First-principles data

According to CHGNet 0.3.0 (machine-learned potential), Fe3Sn (space group Pm-3m) (on the lattice of Fe3Ga) has a shear modulus (Hill average) of 49.39 GPa, a Young's modulus (Hill average) of 135.5 GPa, an elastic constant C11 of 197.0 GPa, an elastic constant C12 of 165.5 GPa, an elastic constant C44 of 101.0 GPa and a Poisson's ratio (Hill average) of 0.372.
Measurements on unstrained Al2O3 (θ, C2/m) find a band gap of 7.4 eV. At the DFT (PBEsol) level, theta-Al2O3 (space group C2/m) (-0.8% biaxial strain in the (001) plane) shows a calculated band gap of 4.60 eV.
According to PBE+D3(BJ), rhombohedral CdGaInO₄ (space group No. 160) (shear strain of +4.5% between the [11̄00] and [112̄0] directions) has a hole mass (harmonic mean over directions) of 0.886 m_e, an energy relative to the unstrained cell of 3.269 meV/atom and a shear stress of 1.768 GPa.
According to vdW-DF, delafossite PdCoO2 (space group R-3m) (remark: doubtful) has a density of states within about 0.2 eV of the Fermi level of 0.244 states/eV per atom.
According to DFT (PBE), tetragonal Sn₃Pb₂BaO₉ (space group No. 123) (+3% (001) biaxial strain, out-of-plane dimension fixed) has a mean in-plane stress, positive in tension of 8.414 GPa.
According to DFT (PBEsol), tetragonal Ga₄P₂AsSb (space group No. 111) (remark: doubtful: the gap is so narrow that the bands may be inverted) has a mean electron effective mass of 0.04 m_e.
According to DFT (PBE), NbReSi (space group P-62m) has a volume of 15.0 Å³/atom.
According to DFT (PBEsol), tetragonal HgMg₂SeTe₂ (space group No. 119) (+3.6% (001) biaxial strain, out-of-plane dimension fixed) has a calculated band gap of 0.60 eV.
At the DFT (PBE) level, orthorhombic NiPdPtCo (space group No. 65) shows a volume of 13.4 Å³/atom.
According to PET-OMat-S (machine-learned potential), monoclinic ordered Sn₀.₂₅Si₀.₇₅O₂ (space group No. 12) (+2% (010) biaxial strain, out-of-plane dimension fixed) has an energy relative to the unstrained cell of 10.27 meV/atom and a mean in-plane stress, positive in tension of 8.400 GPa.
According to DFT (PBEsol), Si2GeSn (space group Pmm2) (-2.4% biaxial strain in the (001) plane) has a volume of 23.7 Å³/atom.
At the WC level, orthorhombic ordered PtGe₀.₅Si₀.₅ (space group No. 26) (remark: doubtful: it includes the strain energy of another functional's geometry) shows a formation energy of -0.58 eV/atom.
At the DFT (PBE) level, monoclinic FeCd₂AgTe₄ (space group No. 8) shows a volume of 32.9 Å³/atom.
Experimentally, TaAlO4 (Pbcn) has a = 4.473, b = 11.308, c = 4.775 Å (diffraction, on the paper's own axes). Experimentally, unstrained TaAlO4 (alumotantite, Pbcn) has a density of 7.47 g/cm³. According to DFT (PBEsol), alumotantite (TaAlO₄) (+1% isotropic strain within the (010) plane) has a lattice constant a of 4.519 Å, a lattice constant b of 11.21 Å, a lattice constant c of 4.815 Å, a density of 7.406 g/cm³, a mean distance to the nearest neighbour of 1.902 Å and a shortest distance from Ta to its first shell of neighbours of 1.924 Å.
According to DFT (PBEsol), tetragonal TiZr₂HfO₈ (space group No. 111) (+1.5% (001) biaxial strain, out-of-plane dimension fixed) (remark: doubtful) has a hole mass (harmonic mean over directions) of 2.323 m_e.
At the DFT (PBE) level, tetragonal Ni₆FeMn (space group No. 123) (+1.6% (001) biaxial strain, out-of-plane dimension fixed) shows a density of states within about 0.2 eV of the Fermi level of 0.720 states/eV per atom, a spin polarisation near the Fermi level of -46.30 %, a largest spin moment on one atom of 3.405 μB, an energy relative to the unstrained cell of 7.033 meV/atom and a mean in-plane stress, positive in tension of 5.986 GPa.